Cs2Ag2SnTe4 (space group Ibam, orthorhombic) / HSE06 hybrid DFT / calculated smallest direct gap 1.62 eV
KLaS2 (space group P-3m1) / HSE06 hybrid DFT / calculated smallest direct gap 3.82 eV
CsFe(CO3)2 (space group R-3, rhombohedral) / r2SCANh / calculated smallest direct gap 3.12 eV / D_calc 3.67 g/cc
AgHgSBr (space group Pmma) / HSE06 hybrid DFT / calculated smallest direct gap 2.69 eV
La2SnTe3 (space group P42/nmc, tetragonal) / HSEsol / calculated smallest direct gap 0.51 eV / D_calc 7.02 g/cc / energy above the convex hull of competing phases 27 meV/atom
LiTl2Br6 (space group P-1, triclinic) / HSE06 hybrid DFT / calculated smallest direct gap 1.82 eV
chalcopyrite BeGeN2 / HSE06 hybrid DFT / calculated smallest direct gap 4.52 eV; vs lab value: BeGeN2 (Pmc21): band gap = 4.9 eV (powder, diffuse reflectance)
Ba3In2O4S2 (space group Amm2, orthorhombic) / r2SCAN+rVV10 / calculated smallest direct gap 2.89 eV
Rb2ICl (space group Fm-3m, cubic) / HSE06 hybrid DFT / calculated smallest direct gap 5.53 eV
Rb3TiCl4F2 (space group I4/mmm, tetragonal) / HSE06 hybrid DFT / calculated smallest direct gap 3.69 eV
LiMnP (space group P4/nmm) / HSE06 hybrid DFT / calculated smallest direct gap 2.04 eV
Mg2HfTiO6 (space group R3, rhombohedral) / r2SCANh / calculated smallest direct gap 5.27 eV / D_calc 5.73 g/cc / energy above the convex hull of competing phases 35 meV/atom
TlVCl3 (space group P63/mmc, hexagonal) / HSE06 hybrid DFT / calculated smallest direct gap 3.50 eV
Ca2Mg4As3P (space group P3m1, trigonal) / HSE06 hybrid DFT / calculated smallest direct gap 2.65 eV
HoScO2Cl2 (space group Pmma, orthorhombic) / HSE06 hybrid DFT (remark: 4f levels left out) / calculated smallest direct gap 5.86 eV
TaSe2 (tantalum diselenide) (space group C2/m, monoclinic) / GGA-PBE / calculated smallest direct gap 0.44 eV